Computed values

crystal; symmetry; case; method; result; measured
chalcopyrite cadmium silicon arsenide; -; -; r²SCAN's bands fitted to HSE06's (with spin-orbit coupling); E_CBM − E_VBM of the bands used (HSE06+SOC) 1.64 eV; -
Li3ZnAl2; P21/m; -; r2SCAN; "mass density 2.58 g/cc; decomposition energy (negative if stable) 26 meV per atom; cohesive energy 2.44 eV atom⁻¹; Fermi-level density of states 0.16 per eV per atom"; -
KCuSn2; Cmcm; -; r²SCAN with the coupling to phonons; γ (r2SCAN) 2.97 mJ/(mol K²); -
HfBaN2; #129; -; HSE06; calculated smallest valence-to-conduction band separation at the same k-point 2.32 eV; smallest direct gap 2.18 eV (298 K, diffuse reflectance)
MoLi5O5; #12; (110)-oriented surface; r2SCAN; surface energy γ 0.92 J/m2; -
Ga2AlAsTe3; Cm; carriers: holes, per-atom: 0.1; PBEsol; "superconducting transition temperature at a doping of 0.1 holes per atom 5.0 K; T_c (anisotropic, 0.1 holes/atom) 5.6 K; electron-phonon coupling constant λ at a doping of 0.1 holes per atom 0.95; ħω_log at a doping level of 0.1 holes per atom 7.0 meV"; -
HgMg3Se4; #215; -; r²SCAN+rVV10; volume 26.7 Å3/atom; -
Mg4SiS6; #9; -; r²SCAN's bands fitted to HSE06's (with spin-orbit coupling); HSE06+SOC band gap of the bands used (negative for band overlap) 3.81 eV; -
Mg5Se4S; #36; -; HSEsol; calculated band gap 3.66 eV; -
CuCd2GaTe4; I-4; -; r²SCAN+rVV10; bulk modulus K 49 GPa; -
InGa7N8; Cm; -; r²SCAN+rVV10; bulk modulus K 191 GPa; -
W2Si; #140; spin-orbit: if heavy; Eliashberg theory (on r²SCAN's linear response, with PBEsol's spin-orbit correction); "clean-limit coherence length (r2SCAN, with any SOC correction) 173 nm; r2SCAN pairing gap variation over the Fermi surface, with spin-orbit correction if any 41 %; twice the first moment of the Eliashberg function α²F(ω) 270.1 meV²"; -
V3N2; #157; -; r2SCAN; heat of formation -1.12 eV atom⁻¹; -
SrS2; I4/mcm; -; BSE on r²SCAN; "linear dichroism in S K-edge XAS 0.51 Mb; Bethe-Salpeter exciton binding energy E_b of the first S 1s absorption peak 2.4 eV"; -
Tl2Mg5; #72; -; r2SCAN; "mass density 5.48 g/cc; decomposition energy (negative if stable) -5 meV per atom; cohesive energy 1.88 eV atom⁻¹; Fermi-level density of states 0.34 per eV per atom"; density 5.43 g/cm³ (Mg5Ga2 type, powder, X-ray density)
ZrGe2O6; #162; -; HSE06; calculated band gap 5.32 eV; -
Zn2CdO3; #9; (010)-oriented surface; r²SCAN+rVV10; ionization energy 5.72 eV; -
BeZn3Te4; #121; carriers: both; full matrix elements in PBEsol, on HSE06's bands; "electron mobility calculated with full electron–phonon matrix elements 540 cm²/(V s); μ_h from full matrix elements 160 cm²/(V s)"; -
Cu4KAs2; #166; -; r2SCAN; "net transport spin polarization along the majority-spin direction 0.00 %; ω_p,min over all directions 0.43 eV; ħω_p (largest principal component) 4.82 eV; ρλ figure of merit 21.1 10⁻¹⁶ Ω m²; resistivity–mean free path product along the most favorable axis 14.2 10⁻¹⁶ Ω m²; root mean square Fermi velocity 6.14 10⁵ m/s"; -
Ti2Sn3; Cmce; -; r²SCAN+rVV10; "intermediate-to-maximum principal plasma frequency ratio 0.81; solar absorptance of a flat surface 43 %; visible light transmittance of a film 10 nm thick 21 %; −ε_1/ε_2 at 633 nm 0.00; power reflection coefficient at 633 nm 54 %; difference in reflectivity between polarization directions at a wavelength of 633 nm 3 points"; -
CuLu3GeSe7; #173; -; HSE06; calculated smallest valence-to-conduction band separation at the same k-point 1.91 eV; -
Cs2AgYBr6; I4/m; temperature: 300; Boltzmann equation in PET-MAD, on a structure that the potential relaxed and DFT didn't; mean relative phonon linewidth at 300 K (BTE, machine-learning potential) 27.35 %; -
V4Ga2O11; #2; -; derived from displacements and Berry phases for the dielectric response (r²SCAN+U); frequency of the softest polar mode 122 cm^-1; -
HgCu2GeSeS3; #8; -; an independent-particle absorption spectrum (r²SCAN, shifted to HSE06's gap); "calculated offset of the absorption edge above E_g 0.02 eV; birefringence (λ = 589 nm) 0.148; refractive index at a wavelength of 589 nm 3.29"; -